First-principles data

formula; symmetry; case; lab value; theory; result
matlockite (PbFCl); -; (100) facet, 4.1 Å thick; bulk PbFCl (P4/nmm): band gap 5.2 eV (single crystal, reflection spectroscopy); PBE; calculated Eg^dir 3.732 eV
NbLiS3; #161; (11-20) facet, 6.3 Å thick; -; LDA; IP 6.21 eV